cubic ordered Mg₀.₁₂₅Cd₀.₈₇₅Te (F4̄3m)
functional: DD-RSH-CAM with spin-orbit coupling
calculated energy gap: 1.90 eV

CaGeO3 (P-1)
functional: DFT-HSE06
calculated energy gap: 5.22 eV

BaYCuTe3 (Cmcm)
functional: DFT-HSE06
calculated energy gap: 1.24 eV

rhombohedral BaGdO₂ (R3̄m)
functional: DFT-HSE06
calculated energy gap: 0.00 eV

monoclinic Pb₂Se₃ (C2/m), ISPIN = 1
functional: rev-vdW-DF2
calculated energy gap: 0.00 eV

BiGaO3 (Pcca)
functional: r2SCAN+rVV10
calculated energy gap: 2.33 eV

spinel ZnGa2O4 (Fd-3m)
functional: an optimally tuned hybrid with spin-orbit coupling
calculated energy gap: 5.21 eV

NaTa3O8 (P21/c)
functional: DFT-HSE06
calculated energy gap: 5.20 eV

Cu2CdSiTeS3 (Pmn21)
functional: DFT-HSE06
calculated energy gap: 1.72 eV

ZrSe2 (P-3m1)
functional: HSE06+D3
calculated energy gap: 0.54 eV
observed: band gap 1.1 eV (1T)

orthorhombic Pb₃TiO₅ (Pmm2)
functional: DD-RSH-CAM with spin-orbit coupling
calculated energy gap: 2.93 eV

Zn2GeTe4 (I-4)
functional: DD-r2SCANH with spin-orbit coupling
calculated energy gap: 0.74 eV

orthorhombic Sc₂TeO₆ (P2₁2₁2₁)
functional: DD-RSH-CAM with spin-orbit coupling
calculated energy gap: 6.76 eV

Ruddlesden–Popper Ba₃Zr₂O₇
functional: DFT-HSE06
calculated energy gap: 4.70 eV

hexagonal FeRh₃ (P6₃/mmc)
functional: DFT-r2SCAN
calculated energy gap: 0.00 eV

tetragonal Sc₂SiSe (I4₁/amd)
functional: r2SCAN+rVV10
calculated energy gap: 0.00 eV

tetradymite (Bi₂Te₂S) (R3̄m)
functional: DFT-HSE06
calculated energy gap: 0.84 eV
observed: band gap 0.22 eV (polycrystal, from the Seebeck coefficient against temperature)

Sr2PbO4 (Pbam)
functional: DFT-HSE06
calculated energy gap: 2.63 eV
observed: optical gap 1.75 eV (roughly, at room temperature, by diffuse reflectance, on a powder)

orthorhombic AgGaTeS (I2₁2₁2₁)
functional: DFT-r2SCAN
calculated energy gap: 1.06 eV

wolframite-type InVO₄ (P2/c)
functional: DFT-HSE06
calculated energy gap: 3.04 eV

Ag2GeS3 (Cc)
functional: DFT-r2SCAN
calculated energy gap: 1.38 eV
observed: Ag2GeS3 (Cmc21): optical gap 2.04 eV (extrapolated as for an indirect gap, at an unstated temperature, by diffuse reflectance, on a polycrystalline sample)

orthorhombic SrMgSi (Pnma)
functional: DFT-HSE06
calculated energy gap: 0.36 eV

tetragonal PtAu₃ (P4/mmm)
functional: DFT-r2SCAN
calculated energy gap: 0.00 eV

NaIn2As2 (C2/m)
functional: r2SCAN+rVV10
calculated energy gap: 0.00 eV

wurtzite-derived Mg₂SbN₃
functional: G0W0 with spin-orbit coupling
calculated energy gap: 3.09 eV

monoclinic Cu₂MoO₅ (C2/m)
functional: DFT-r2SCAN
calculated energy gap: 1.00 eV

rhombohedral Mn₂InCr₃Se₈ (R3̄m)
functional: DFT-HSE06
calculated energy gap: 1.02 eV

monoclinic ordered ZnSiAs₁.₅P₀.₅ (C2)
functional: HSEsol
calculated energy gap: 1.68 eV

monoclinic Ca₂BiScO₆ (P2₁/c)
functional: DFT-HSE06
calculated energy gap: 3.73 eV

Cr5Si (Cmmm)
functional: DFT-PBEsol
calculated energy gap: 0.00 eV

monoclinic Cs₂Bi₈Se₁₃ (P2₁/m)
functional: DFT-HSE06
calculated energy gap: 1.00 eV

tetragonal NaGaTe₂ (I4/mcm)
functional: r2SCANh
calculated energy gap: 1.05 eV